We ran TPSS on cubic gallium(III) arsenide and found that its volume is 23 Å³ per atom. In experiments on GaAs (F-43m), the volume is 22.59 Å³/atom (diffraction).
We ran PW91 on trigonal HgCd3S3Se (#156) and found that its volume is 27 Å³ per atom.
When tetragonal lead zirconium niobium oxide Pb2ZrNbO6 (#107) is calculated with MACE-MPA-0 (machine-learned potential), the volume is 15 Å³ per atom.
We ran SevenNet-l3i5+D3(BJ) (machine-learned potential) on BaSrZrHfO6 (Pmmm) and found that its volume is 15 Å³ per atom.
When rhombohedral PtCo3SiS2 (#166) is calculated with MACE-MPA-0 (machine-learned potential), the volume is 14 Å³ per atom.
We ran GGA-PBE on trigonal intermetallic AuPdSn2 (#164) and found that its volume is 22 Å³ per atom.
When trigonal indium gallium aluminum nitride In2GaAlN4 (#156) (at 3 gigapascals) is calculated with revPBE, the volume is 14 Å³ per atom.
We ran LDA on monoclinic Ga2PAs (#8) (-2% (100) biaxial strain) and found that its volume is 21 Å³ per atom.
We ran PET-OMAD-S (machine-learned potential) on trigonal magnesium thallium carbide MgTl2C2 (#164) and found that its volume is 17 Å³ per atom.
When orthorhombic CuHgSBr (#51) (+2% (100) biaxial strain) is calculated with PET-MAD-S 1.6 (machine-learned potential), the volume is 24 Å³ per atom. When unstrained CuHgSBr (Pmma) is measured, the volume is 23.77 Å³/atom (diffraction).
When tetragonal intermetallic AuIn (#123) is calculated with GGA-PBEsol, the volume is 20 Å³ per atom.
When trigonal Zn2SSe (#156) (-3.6% (0001) biaxial strain) is calculated with GGA-PBEsol, the volume is 20 Å³ per atom.
When monoclinic ZrTaSe2Te2 (#10) is calculated with GGA-PBEsol, the volume is 25 Å³ per atom.
We ran GGA-PBEsol on hexagonal GeTiO4 (#173) and found that its volume is 21 Å³ per atom.
We ran GGA-PBEsol on orthorhombic tungsten molybdenum silicide WMo2Si6 (#21) and found that its volume is 13 Å³ per atom.
When orthorhombic intermetallic Nb2CuAl (#47) is calculated with r²SCAN, the volume is 16 Å³ per atom.
We ran GGA-PBE on tetragonal GeSn5N8 (#82) and found that its volume is 15 Å³ per atom.
When trigonal magnesium zinc oxide MgZnO2 (#156) (+0.75% (11-20) biaxial strain) is calculated with PBEsol+D3, the volume is 12 Å³ per atom.
When CaGaGeH (P3m1) is calculated with GGA-PBE, the volume is 18 Å³ per atom. In experiments on CaGaGeH (P3m1), the volume is 17.90 Å³/atom (diffraction).
When monoclinic intermetallic Fe3CoPd8 (#10) is calculated with LDA, the volume is 13 Å³ per atom.
When trigonal Pd2Te2SeS (#156) (P3m1-type order, 50% pairs of dissimilar atoms) is calculated with PBE+D3(BJ), the volume is 21 Å³ per atom.
When orthorhombic tungsten niobium oxide WNbO4 (#65) (-1.5% strain applied along the [010] axis) is calculated with GGA-PBEsol, the volume is 11 Å³ per atom.
When ScInAl2N4 (I-42m) is calculated with GGA-PBE, the volume is 13 Å³ per atom.
We ran r²SCAN+rVV10 on hexagonal B2NAs (#187) and found that its volume is 13 Å³ per atom.
When orthorhombic GeSi2C2Sn (#44) (+1% strain applied along the [010] axis) is calculated with MACE-MPA-0 (machine-learned potential), the volume is 15 Å³ per atom.
When tetragonal copper lead tin telluride Cu2PbSnTe4 (#82) (+0.8% (100) biaxial strain) is calculated with GGA-PBEsol, the volume is 32 Å³ per atom.
When Ba2TiVS6 (P-3m1) (+2.25% biaxial strain in the (0001) plane) is calculated with PET-OMat-S (machine-learned potential), the volume is 24 Å³ per atom.
When 2H-gold (+1.6% (11-20) biaxial strain) is calculated with PET-OMat-S (machine-learned potential), the volume is 18 Å³ per atom. Experiment gives unstrained Au (P63/mmc) a volume of 17.77 Å³/atom (diffraction).
When cubic intermetallic LaIn3 (#221) is calculated with GGA-PBEsol, the volume is 26 Å³ per atom.
When bulk Janus 3R-MoSSe is calculated with optB88-vdW, the volume is 20 Å³ per atom.
We ran GGA-PBE on orthorhombic In2AlAsSb2 (#44) (-1.5% (001) biaxial strain) and found that its volume is 31 Å³ per atom.
When orthorhombic intermetallic Ru3PtPdNi (#25) (+1% (001) biaxial strain) is calculated with CHGNet 0.3.0 (machine-learned potential), the volume is 14 Å³ per atom.